ordered AlP₀.₅As₀.₅ (space group R3m) by LDA => mean high-frequency relative permittivity 8.932
CdSnMoO₆ (space group P312) by PBE => mean high-frequency relative permittivity 5.841, mean long-wavelength refractive index 2.417, birefringence (ne − no) -0.373, lowest Γ-point phonon frequency excluding acoustic modes (imaginary reported as negative) -33.78 cm-1
ordered K₁.₅Na₀.₅Se (space group P-4m2) by PBE => mean high-frequency relative permittivity 3.474
YGaAlN₃ (space group Cc) by PBE => mean high-frequency relative permittivity 5.855
rock-salt MgSe (space group Fm-3m) by PBE => mean high-frequency relative permittivity 6.574; vs experiment: electronic permittivity 5.9 (rock salt)
MgZnGeO₄ (space group Imma) by PBE => mean high-frequency relative permittivity 4.009, mean long-wavelength refractive index 2.002
Ga2ScN3 (space group Cm) by PBE => mean high-frequency relative permittivity 6.416, mean long-wavelength refractive index 2.533
ordered Sn₀.₅Ge₀.₅O₂ (space group I4₁md) by PBEsol (remark: doubtful) => mean high-frequency relative permittivity 4.620, mean long-wavelength refractive index 2.149
AgIO3 (space group P63) by PBE => mean high-frequency relative permittivity 4.420, mean long-wavelength refractive index 2.102, birefringence (ne − no) -0.251
Al₃As₂Sb (space group I-4m2) by PBEsol (remark: doubtful) => mean high-frequency relative permittivity 10.61, mean long-wavelength refractive index 3.257
ScGaY₂N₄ (space group Pm) by r2SCAN => mean high-frequency relative permittivity 6.306, mean long-wavelength refractive index 2.511
AlGaN2 (space group P4/mmm) by LDA (remark: doubtful) => mean high-frequency relative permittivity 6.558, mean long-wavelength refractive index 2.561; vs experiment: Al0.5Ga0.5N (alloy, P63mc): electronic permittivity 4.4 (film, in the basal plane, infrared ellipsometry)
MgZnSi₂As₄ (space group I-4) by PBEsol (remark: doubtful) => mean high-frequency relative permittivity 11.80, mean long-wavelength refractive index 3.436
Al₇InP₆As₂ (space group C2) by PBE => mean high-frequency relative permittivity 8.798
Mg₂Zn₂Te₃Se (space group R3m) by PBEsol (remark: doubtful) => mean high-frequency relative permittivity 7.118, mean long-wavelength refractive index 2.668
SrSO₃ (space group P2₁/m) by PBE => mean high-frequency relative permittivity 3.068, mean long-wavelength refractive index 1.752
Cs3KCl4 (space group Im-3m) by LDA => mean high-frequency relative permittivity 3.078, mean long-wavelength refractive index 1.754, birefringence (ne − no) 0.000
PbSi2N4 (space group Cc) by PBE (remark: doubtful) => mean high-frequency relative permittivity 7.192
K₄ZnP₂ (space group R-3m) by r2SCAN => mean high-frequency relative permittivity 4.262
RbKZn₂F₆ (space group Fm-3m) by PBE+D2 => mean high-frequency relative permittivity 2.422, mean long-wavelength refractive index 1.556, birefringence (ne − no) 0.000
HfSnGe₂O₈ (space group I-4m2) by PBEsol => mean high-frequency relative permittivity 4.418, mean long-wavelength refractive index 2.102, birefringence (ne − no) 0.117
NbCoPb (space group F-43m) by PBEsol (remark: doubtful) => mean high-frequency relative permittivity 25.48
Al₂In₂P₂AsSb (space group Pmm2) by PBEsol (remark: doubtful) => mean high-frequency relative permittivity 11.56, mean long-wavelength refractive index 3.400
zinc-blende ZnS by PBEsol => mean high-frequency relative permittivity 6.068; vs experiment: electronic permittivity 5.13 (cubic)
InGaTe₅ (space group I-4) by PBEsol (remark: doubtful) => mean high-frequency relative permittivity 16.45, mean long-wavelength refractive index 4.055
LiCaMg₃B₃N₆ (space group R-3m) by PBEsol => mean high-frequency relative permittivity 4.750, mean long-wavelength refractive index 2.179, birefringence (ne − no) 0.102
Hf2TiSiO8 (space group I-4m2) by LDA => mean high-frequency relative permittivity 4.515
ordered Na₀.₇₅Li₀.₂₅F (space group Pm-3m) by PBE => mean high-frequency relative permittivity 1.889, mean long-wavelength refractive index 1.374, birefringence (ne − no) 0.000
Sc₂InAlN₄ (space group Cm) by PBE => mean high-frequency relative permittivity 8.765, mean long-wavelength refractive index 2.961
HfGeO₄ (space group P2/c) by PBE => mean high-frequency relative permittivity 4.205, mean long-wavelength refractive index 2.051
NaLi₂C₃ (space group Imm2) by PBEsol => mean high-frequency relative permittivity 2.962, mean long-wavelength refractive index 1.721
Sr₂ZrTiO₆ (space group Fm-3m) by LDA => mean high-frequency relative permittivity 5.343, mean long-wavelength refractive index 2.312, birefringence (ne − no) 0.000